- ferberite (FeWO4) (space group P2/c), gap: HSE06, wavelength: 589, thickness: 500: r²SCAN+U with independent particles and HSE06's gap, at 589 nm real part of the refractive index at 589 nm (provided the direct gap exceeds the photon energy) 2.46, birefringence at 589 nm (if below the direct band gap) 0.202
- Ti9N (space group P-3m1, no. 164): DFT (r2SCAN) average volume per atom 15.9 Å³/atom
- Zr3O2 (space group R-3c, no. 167): DFT (r2SCAN) average volume per atom 14.4 Å³/atom
- V2CoBeB6 (space group Amm2, no. 38): DFT (r2SCAN) average volume per atom 7.7 Å³/atom
- InVO3 (space group Ibca, no. 73): r²SCAN+U formation enthalpy -2.19 eV/atom
- ScHf3N5 (space group Cm, no. 8): DFT (r2SCAN) density ρ 9.38 g cm⁻³, cohesive energy 7.17 eV/atom
- Mg2O (space group P-6m2, no. 187): DFT (r2SCAN) calculated VBM–CBM gap 0.00 eV
- Ni2WO5 (space group P-1, no. 2): r²SCAN+U maximum magnetic moment on an individual atom 1.66 μB, magnetization 0.00 T, ferromagnetic stabilization energy relative to the lowest competing magnetic order -16 meV per magnetic atom
- ZnScNb2N5 (space group Cm, no. 8): DFT (r2SCAN) density ρ 5.69 g cm⁻³, energy relative to the most stable decomposition products 88 meV atom⁻¹, cohesive energy 5.81 eV/atom, total density of states (TDOS) at E_F 0.15 per eV per atom
- V2MoO7 (space group P4mm, no. 99): r²SCAN+U+rVV10 average volume per atom 12.7 Å³/atom
- La2SiN2S2 (space group P2_1, no. 4): r²SCAN+rVV10 net magnetization 0.00 Bohr magnetons per atom
- Hf2NbO6 (space group P2_1/c, no. 14): DFT (r2SCAN) average volume per atom 11.6 Å³/atom
- Bi4Te5 (space group C2/m, no. 12): r²SCAN+rVV10 density ρ 7.80 g cm⁻³, energy relative to the most stable decomposition products 20 meV atom⁻¹, cohesive energy 2.75 eV/atom, total density of states (TDOS) at E_F 0.05 per eV per atom
- Na4B2O5 (space group C2/c, no. 15): the RPA on the volume (on PBEsol's orbitals) RPA equilibrium volume 11.28 Å³/atom [expt.: volume = 11.42 Å³/atom (diffraction)]
- Fe2AlVO6 (space group P1, no. 1): r²SCAN+U density ρ 4.82 g cm⁻³, energy relative to the most stable decomposition products 45 meV atom⁻¹
- GaV2O4 (space group I-4m2, no. 119): hybrid DFT (HSE06) average volume per atom 10.4 Å³/atom
- CsAs2Cl7 (space group Pnma, no. 62): hybrid DFT (HSE06) calculated VBM–CBM gap 3.98 eV
- KFeSe2 (space group C2/c, no. 15): r²SCAN+rVV10 bulk modulus B_0 28 GPa
- Ta2Mn3Co (space group R-3m), (20-25) surface: DFT (r2SCAN) E_surf 2.88 J m⁻²
- SrY2Te4 (space group Cmcm, no. 63): hybrid DFT (HSE06) calculated VBM–CBM gap 1.06 eV
- CrVO4 (space group P2/c, no. 13): r²SCAN+U calculated VBM–CBM gap 1.08 eV [expt.: CrVO4 (phase II): band gap = 2.6 eV]
- (0 0 1) NbVAs2 surface (space group P2_1/m, no. 11): DFT (r2SCAN) electron work function 4.95 eV
- Li3CaCuTe3 (space group I-4m2, no. 119): r²SCAN+rVV10 average volume per atom 22.9 Å³/atom
- KNO (space group Imm2), (101) surface: r²SCAN+rVV10 (remark: perhaps lowered by a distortion) E_surf 0.18 J m⁻²